Nd2Sb (I4/mmm): calculated and measured properties

### Volume
| source | value | notes |
|---|---|---|
| expt. | 29.85 Å³/atom | 298 K, diffraction |
| PBE | 31.02 Å³/atom | calculated |
| r2SCAN+rVV10 | 30.46 Å³/atom | calculated |